DFT results

[r²SCAN+D3(BJ)] vanadium monoxide (VO) in No. 129: DOS near E_F (about ±0.2 eV) = 0.655 states/eV per atom, average Fermi velocity = 3.852 10⁵ m/s
[HSE06+D3(BJ)] Ga4Se3S in C2/m, neutral Se-on-Ga antisite (site 4 of 4), 32-atom cell, from the pure elements (remark: doubtful: it includes the strain energy of another functional's geometry): formation energy = 2.77 eV
[r2SCAN] Hg₄CdSSe₄ in No. 44, (010) facet, 6.5 Å film: ionisation energy = 5.48 eV
[MACE-MPA-0 (machine-learned potential)] Ga₄IrFeY₂ in No. 38, neutral iridium-on-yttrium antisite (Ir_Y) (next to 2 Fe, 10 Ga, 3 Ir and 2 Y), 32-atom cell, from the pure elements (remark: not the ground state): formation energy = 2.82 eV
[r2SCAN] IrGe₄ in No. 68: DOS near E_F (about ±0.2 eV) = 0.288 states/eV per atom
[PBEsol] Mg₃Ba in No. 194, (0001) facet, 8.0 Å film: DOS near E_F (about ±0.2 eV) = 1.102 states/eV per atom
[HSE06] SnInAl₂Cu₂Sc₂ in No. 65: DOS near E_F (about ±0.4 eV) = 0.363 states/eV per atom, formation energy referenced to the Pmmm phases of ScCuAlSn and ScCuAlIn = -5.434 meV per atom
[BLYP] BiTeS in No. 12 (remark: doubtful: it includes the strain energy of another functional's geometry): heat of formation = -0.13 eV atom⁻¹
[r2SCAN] CuPdIrTi in No. 216, (110) facet, 8.5 Å film: surface energy = 2.05 J/m²
[PBEsol] Rh₂BaGe₂ in No. 139, (101) facet, 3.9 Å film: surface energy = 1.32 J/m²
[r2SCAN] Zn₃Pt₄Pd₄ in No. 8: DOS near E_F (about ±0.4 eV) = 0.750 states/eV per atom, formation energy referenced to the C2/m phases of Pd₈Zn₃ and Pt₈Zn₃ = -12.47 meV per atom
[PBEsol] CuBS2 in I-42d, Br substituting for S, 1 in 16 (remark: doubtful): substitution energy E_sub = 2.08 eV
[HSE06] Bi₂MgO₆ in No. 136: lattice constant a = 4.831 angstrom, lattice constant c = 9.682 angstrom [lab value: a = 4.826, c = 9.719 Å (trirutile, X-ray diffraction)]
[HSE06] CV2 in P-3m1, Ag substituting for V, 1 in 18: DOS near E_F (about ±0.4 eV) = 0.305 states/eV per atom
[HSE06] Ti3Ni4 in R-3, Si substituting for Ti, 1 in 12: DOS near E_F (about ±0.4 eV) = 0.453 states/eV per atom
[PBEsol] WTaTi in No. 156, substitutional molybdenum impurity at the tantalum site (Mo_Ta), 1 in 9: substitution energy E_sub = -0.26 eV
[HSE06] Cu₃CaSi₃GeO₁₂ in No. 148: heat of formation = -1.98 eV atom⁻¹
[r2SCAN] In₆Rh₄La in No. 121, (100) facet, 10.3 Å film: DOS near E_F (about ±0.2 eV) = 0.637 states/eV per atom
[HSE06] ordered CdSe₀.₆Te₀.₄ in No. 119, (100) facet, 4.4 Å film: theoretical electronic band gap = 2.52 eV [lab value: CdSe0.6Te0.4 (hexagonal, P63mc): band gap 1.55 eV (film, optical absorption)]
[HSE06] PtMo₅Nb₆ in No. 71, (001) facet, 13.5 Å film: DOS near E_F (about ±0.2 eV) = 0.567 states/eV per atom
[B3LYP] VTiO₃ in No. 161, substitutional magnesium impurity at the vanadium site (Mg_V), 1 in 8: theoretical largest E_g near the Fermi energy = 1.308 eV, theoretical highest occupied to lowest unoccupied eigenvalue gap = 1.308 eV, total magnetic moment per cell = 3 μB, largest atomic spin magnetic moment = 2.272 μB
[optB88-vdW] NaScBi2O6 in R3, Sb substituting for Bi (site 1 of 2), 1 in 8 (remark: doubtful: it includes the strain energy of another functional's geometry): substitution energy E_sub = -2.12 eV
[MVS] V₂Ti in No. 227, substitutional tantalum impurity at the titanium site (Ta_Ti), 1 in 8: DOS near E_F (about ±0.4 eV) = 2.168 states/eV per atom
[HSEsol] FeMnSi in No. 189, (10-10) facet, 10.9 Å film (remark: doubtful: it includes the strain energy of another functional's geometry): surface energy = 2.20 J/m²